| crystal | symmetry | system | observed | method | remark | highest Γ-point phonon frequency [cm-1] |
|---|---|---|---|---|---|---|
| AuCs$_{2}$Br | P4/mmm | constrained to the Cs$_{2}$AuCl lattice | - | SevenNet-l3i5 (machine-learned potential) | without LO-TO splitting | 76 |
| TiSn$_{2}$S$_{2}$Se$_{4}$ | P3m1 | - | - | r2SCAN+D3(BJ) | without LO-TO splitting | 336 |
| Pt$_{2}$Zr$_{2}$Ca | I4/mmm | - | - | PET-OMAD-S (machine-learned potential) | without LO-TO splitting | 230 |
| MoP$_{2}$ | Cmc2$_{1}$ | under uniaxial strain of -1.5% in the [100] direction | - | PET-OMat-S (machine-learned potential) | without LO-TO splitting | 500 |
| CoFe$_{2}$ | P$\bar{3}$m1 | - | - | EAM (force field) | without LO-TO splitting | 294 |
| Ba2BiSbO6 | R-3 | +2% biaxial strain in the (0001) plane, other dimensions held | - | r2SCAN | without LO-TO splitting | 644 |
| C4NbTi2W | P4mm | - | - | PET-MAD-S 1.6 (machine-learned potential) | without LO-TO splitting | 634 |
| InTi | P4/mmm | constrained to the MnIn lattice | - | HSE06 | without LO-TO splitting | 211 |
| InNi$_{3}$ | Pm$\bar{3}$m | under uniaxial strain of +1.2% in the [001] direction | - | MACE-MPA-0 (machine-learned potential) | without LO-TO splitting | 230 |
| PtCaBN | P4/nmm | - | - | r2SCAN | without LO-TO splitting | 1311 |
| B$_{5}$N$_{3}$PAs | Imm2 | biaxial ε$_{∥}$ = +3%, (100) plane | - | r2SCAN | without LO-TO splitting | 997 |
| InSe | C2/m | -4.5% uniaxial strain along [001], other dimensions held | unstrained InSe (gamma (layered), R3m): highest zone-centre phonon 227 cm⁻¹ (Raman) | r2SCAN+D3(BJ) | doubtful: it relaxed to a cell whose proportions differ from the given one's by over 8%; without LO-TO splitting | 227 |
| D022 TaNi3 | I4/mmm | -3.6% biaxial strain in the (001) plane | - | BEEF-vdW | without LO-TO splitting | 278 |
| Ag$_{4}$KCsRb$_{2}$S$_{4}$ | C2/m | biaxial ε$_{∥}$ = +2%, (100) plane | - | HSE06 | without LO-TO splitting | 246 |
| Ca$_{2}$AsPS$_{6}$ | R3 | - | - | HSE06+D3(BJ) | without LO-TO splitting | 594 |
| Al$_{2}$Ga$_{2}$Te$_{5}$Se | Cm | - | - | rVV10 | without LO-TO splitting | 271 |
| monoclinic Sr6CuN | C2/m | lattice fixed to that of Sr6AuN | - | r2SCAN | without LO-TO splitting | 265 |
| As$_{2}$OSe$_{2}$ | C2/m | - | - | MACE-MPA-0+D3(BJ) (machine-learned potential) | without LO-TO splitting | 564 |
| RbCsH$_{4}$N$_{2}$ | Pm | biaxial ε$_{∥}$ = +3%, (001) plane | - | PBEsol | without LO-TO splitting | 3360 |
| AlIn$_{3}$P$_{2}$As$_{2}$ | Amm2 | under uniaxial strain of +1.5% in the [001] direction | - | PBEsol | without LO-TO splitting | 362 |
| MgCdGe2As4 | I-4 | at 1 GPa | - | HSE06 | without LO-TO splitting | 302 |
| Cu$_{3}$TiS$_{4}$ | P$\bar{4}$3m | - | - | MACE-MPA-0 (machine-learned potential) | without LO-TO splitting | 412 |
| Ga$_{2}$ScLa | P4/mmm | under uniaxial strain of +0.5% in the [001] direction | - | HSE06 | without LO-TO splitting | 203 |
| Si2STeSe2 | Cm | - | - | r2SCAN+D3(BJ) | without LO-TO splitting | 547 |
| Zn$_{8}$Ni | I4/mmm | - | - | PBEsol | without LO-TO splitting | 194 |
| K2NiF4-type Ca2SiO4 | I4/mmm | -1% biaxial strain in the (100) plane | - | r2SCAN | without LO-TO splitting | 780 |
| RhAgCs$_{2}$Cl$_{6}$ | Fm$\bar{3}$m | - | - | r2SCAN | without LO-TO splitting | 296 |
| Sr2HfS4 | Pbam | - | - | r2SCAN | without LO-TO splitting | 337 |
| Rb2LuScS4 | P2/m | - | - | r2SCAN | without LO-TO splitting | 294 |
| ScIn2GaO6 | P-6m2 | - | - | r2SCAN | without LO-TO splitting | 669 |
| PbSrS$_{2}$O$_{8}$ | P$\bar{3}$m1 | constrained to the SrCaS$_{2}$O$_{8}$ lattice | - | r2SCAN | without LO-TO splitting | 1214 |
| LuBa$_{2}$PO$_{6}$ | Fm$\bar{3}$m | biaxial ε$_{∥}$ = -0.8%, (001) plane | - | r2SCAN | without LO-TO splitting | 767 |